Simulation summary

Task: estimate the evGW0@r²SCAN result for ZrGeO4 [P4/nbm].
Answer: calculated band gap 5.71 eV

Q: What does PBEsol+D3(BJ) give for Sr4Zn2N2AsP [Pm] (remark: doubtful: it includes the strain energy of another functional's geometry)?
A: The ΔHf is -0.89 eV per atom.

Task: estimate the r²SCAN+D3(BJ)+SOC result for Ta5NbC3 [P31m].
Answer: DOS near EF (about ±0.2 eV) 0.212 states/eV per atom

Task: estimate the GFN1-xTB (tight binding) result for 1T-TiS2 [P-3m1] (remark: doubtful: it relaxed to a cell whose proportions differ from the given one's by over 8%).
Answer: volume 17.3 Å^3/atom
Experimentally, it has a volume of 19.14 Å³/atom (diffraction).

Task: estimate the SOGGA11 result for hexagonal Gd2O3 [P-3m1] ((10-10) biaxial strain, ε = +1%).
Answer: maximum atom-resolved spin moment 6.780 μ_B, strain energy Es 0.449 meV atom⁻¹ and average in-plane stress (σxx + σyy)/2 (tensile > 0) 0.765 GPa

Q: What does GGA-PBEsol give for V4AuAlSi2 [P-6m2]?
A: The ΔHf is 0.10 eV per atom.

Q: What does SCAN give for Ru3CoNi4 [P4/mmm]?
A: The calculated band gap is 0.00 eV.

Task: estimate the LAK result for Mg4Zn3O7 [R3m].
Answer: calculated direct gap Eg,dir 3.317 eV

Q: What does rev-vdW-DF2 give for SnPt2S4Se2 [P3m1] ((0001) biaxial strain, ε = +0.75%)?
A: The calculated direct gap Eg,dir is 0.782 eV.

Task: estimate the vdW-DF-C09 result for Zr3CuAs [Cmcm] (remark: doubtful: it includes the strain energy of another functional's geometry).
Answer: ΔHf -0.42 eV per atom

Task: estimate the GGA-PBEsol result for Sr3V2O8 [R-3m] (uniaxial strain ε = +0.75% along [1-100]) (remark: doubtful).
Answer: conduction-band effective mass 1.99 m₀

Q: What does r²SCAN+rVV10 give for TiCl2 [Fmm2] ((010) biaxial strain, ε = +0.5%) (remark: doubtful)?
A: The hole eff. mass (directional harmonic avg.) is 1.344 m₀.